Computed values

At the PBE+D3 level, β-quartz SiO2 (+0.5% uniaxial strain along [0001]) shows a V/N of 14 Å^3/atom. Experiment gives unstrained SiO2 (P6222) a volume of 13.23 Å³/atom (diffraction). According to revTPSS, the La-Au compound LaAu (Cmcm) (+6.75% shear strain between [100] and [001]) has an average DOS within approximately ±0.2 eV of the Fermi level of 0.764 states/eV per atom and a Fermi-surface average of vF of 4.250 10⁵ m/s.